Compound; Space group; Case; Method; Result; measured
SnSe2O6; P2_1/c, monoclinic; -; DFT-PBEsol; "density 4.567 g/cm³; mean distance to the nearest neighbour 1.761 Å; lattice constant a 4.809 Å; lattice constant b 8.598 Å; lattice constant c 7.016 Å; β of the conventional cell 110.9 °"; density 4.68 g/cm³ (β, monoclinic, single crystal, calculated from X-ray cell), a = 4.784, b = 8.529, c = 6.943 Å (single crystal, single-crystal X-ray diffraction, on the paper's own axes)
orthorhombic Mo2C; -; (010) facet, 12.1 Å slab; DFT-PBE; "mean distance to the nearest neighbour 2.085 Å; distance between the film's outermost nuclei 10.71 Å; shortest distance between two atoms 2.026 Å"; -
PbCdSeTe; R3m; (11-20) surface, 8.7 Å film; HSE06@PBE; ionization energy 5.49 eV; -
ordered Ba0.5Sr0.5F2; R-3m, rhombohedral; -; DFT-PBE; "elastic constant C33 95.14 GPa; elastic constant C44 28.94 GPa; Poisson's ratio (Hill average) 0.307; longitudinal speed of sound in a polycrystal 4.589 km/s; transverse speed of sound in a polycrystal 2.422 km/s; elastic Debye temperature 303.6 K"; -